We ran r²SCAN on Ni4Ru2WNbSi10 (space group C2) (pressure: 4.5 GPa) and found that its D(E) averaged from about 0.4 eV below to about 0.4 eV above EF is 0.240 states/eV per atom.
When GaAlS2Se (space group Cmc21) is calculated with GLLB-SC, the harmonic average of the effective mass of holes over crystal directions is 1.119 m_e.
When Cu3Ti2 (space group I4/mmm) is calculated with EAM (force field), the mean atomic volume is 14 Å^3/atom. In the lab, Cu3Ti2 (I4/mmm) shows a volume of 13.77 Å³/atom (diffraction).
When ordered PbZr0.5Ti0.5O3 (space group P4/mmm) is calculated with MACE-MPA-0+D3(BJ) (machine-learned potential), the mean atomic volume is 14 Å^3/atom.
When Li2Ba2AsBi (space group Amm2) is calculated with HSE06, the relative energy E_rel (reference: P-6m2 ordering) is -0.858 meV per atom.
When WNbHf4N6 (space group Amm2) is calculated with PBEsol+DMFT, the maximum dynamically screened moment of a d shell in the paramagnetic state is 0.149 μ_B, the highest instantaneous on-site magnetic moment of the d electrons is 1.576 μ_B and the QP mass enhancement is 1.043.
We ran MACE-MPA-0 (machine-learned potential) on Sc4BiS3 (space group I4/mmm) and found that its lowest q = 0 optical phonon frequency ν_opt (minus sign if imaginary) is 41.92 cm⁻¹.
We ran rVV10 on Ru5Nb3Ti2 (space group P4/mmm) and found that its D(E) averaged from about 0.2 eV below to about 0.2 eV above EF is 0.936 states/eV per atom.
We ran r²SCAN on zirconium monogermanide (ZrGe) (space group Pnma) (under biaxial strain of -2.25% in the (001) plane, other dimensions fixed) and found that its calculated band-gap energy is 0.0 eV. Experiment gives unstrained ZrGe (Pnma) a band gap of 0 eV (metallic, no gap).
We ran r²SCAN on rhombohedral aluminum carbide (space group R-3m) ([1-100]–[11-20] shear strain: +3.6%) and found that its harmonic average of the effective mass of holes over crystal directions is 0.716 m_e, its elastic strain energy is 5.337 meV per atom and its stress in shear is 4.169 GPa.
When WCl3Br (space group C2/m) is calculated with HSE06+D3, the mean atomic volume is 26 Å^3/atom.
When Cu12In3Sn (space group P4/mmm) is calculated with HSE06, the D(E) averaged from about 0.4 eV below to about 0.4 eV above EF is 0.239 states/eV per atom.
When Nb2La5O12 (space group C2/m) (+2.25% uniaxial deformation along [100], cell otherwise fixed) is calculated with PBEsol+DMFT, the maximum dynamically screened moment of a d shell in the paramagnetic state is 0.199 μ_B, the highest instantaneous on-site magnetic moment of the d electrons is 1.413 μ_B and the QP mass enhancement is 1.354.
We ran rev-vdW-DF2 on selenium (Se) (space group R-3m) (pressure: 8 GPa) and found that its mean atomic volume is 21 Å^3/atom. Experiment gives Se (P21/c) at ambient pressure a volume of 30.28 Å³/atom (diffraction).
When ordered Cd0.5Zn0.5Se0.75Te0.25 (space group C2) ((001) biaxial strain, ε = -1%) is calculated with r²SCAN, the elastic strain energy is 1.412 meV per atom and the half-trace of the in-plane stress tensor (compression negative) is -0.745 GPa.
We ran rev-vdW-DF2 on In2Ge2O5 (space group P-3m1) and found that its lowest q = 0 optical phonon frequency ν_opt (minus sign if imaginary) is -186.5 cm⁻¹, its energy at which optical absorption first reaches 10 per micrometre is 1.713 eV, its spectral reflectance at 589 nm is 29.69 %, its RI at 589 nm is 3.225, its imaginary refractive index (589 nm) is 0.705 and its RI at 193 nm is 1.510.